First-principles data

| Formula | Symmetry | Case | Method | Volume [Å³/atom] | expt. |
|---|---|---|---|---|---|
| Zn5S3Te2 | R3m | - | Stillinger-Weber (force field) | 23.3 | - |
| HfGe4SiN8 | C2/m | - | PET-OMat-S (machine-learned potential) | 10.5 | - |
| spinel magnesium gallium oxide | Fd-3m | - | DFT (PBE) | 11.0 | - |
| Sc2GaAlN4 | P3m1 | - | DFT (PBEsol) | 12.5 | - |
| Sr2SbF | P4/mmm | - | RPBE | 30.8 | - |
| indium(III) nitride | P-6m2 | at 3 GPa | r2SCAN meta-GGA | 12.8 | InN (P63mc) at ambient pressure: volume 15.39 Å³/atom (diffraction) |
| rutile titania | P4_2/mnm | - | DFT-LDA | 10.0 | volume 10.40 Å³/atom (diffraction) |
| Ti4CrBi2 | I4/mcm | - | DFT (PBE) | 20.3 | - |
| Sn2Ge2S7Se | P3m1 | - | rev-vdW-DF2 | 21.8 | - |
| Hf3NbO8 | P2/m | - | DFT (PBE) | 12.7 | - |
| 3R-molybdenum(IV) selenide | - | +2% biaxial strain in the (0001) plane | PBE+D3(BJ) | 20.2 | - |
| Hf3TiCN3 | P4mm | +2% biaxial strain in the (110) plane | DFT (PBE) | 11.8 | - |
| GaAlP2 | R3m | - | MACE-MPA-0 (machine-learned potential) | 20.8 | - |
| Sb2PCl | P3m1 | at 1.5 GPa | DFT (PBEsol) | 23.9 | - |
| Co2Cu | P-3m1 | - | DFT (PBEsol) | 10.7 | - |
| PtNiSi2 | Pmc2_1 | -2.4% uniaxial strain along [010] | DFT (PBEsol) | 13.2 | - |
| Cu2NiAl | Fm-3m | - | r2SCAN meta-GGA | 11.7 | - |
| W3MoO12 | P4/mmm | -2% biaxial strain in the (110) plane | PET-OMat-S (machine-learned potential) | 13.9 | - |
| In3GaSe3S | P3m1 | +0.75% biaxial strain in the (0001) plane | SevenNet-l3i5+D3(BJ) (machine-learned potential) | 27.9 | - |
| Ru4GeV | P-6 | - | DFT (PBE) | 14.6 | - |
| B4N3Sb | Cm | - | r2SCAN meta-GGA | 10.9 | - |
| TiTaNb5N7 | I4mm | at 4 GPa | DFT (PBE) | 10.5 | - |
| CrN | I4/mmm | at 10 GPa | PET-OMat-S (machine-learned potential) | 8.5 | CrN (Fm-3m) at ambient pressure: volume 8.92 Å³/atom (diffraction) |
| ScGa3Al4N8 | Cm | - | DFT (PBEsol) | 11.3 | - |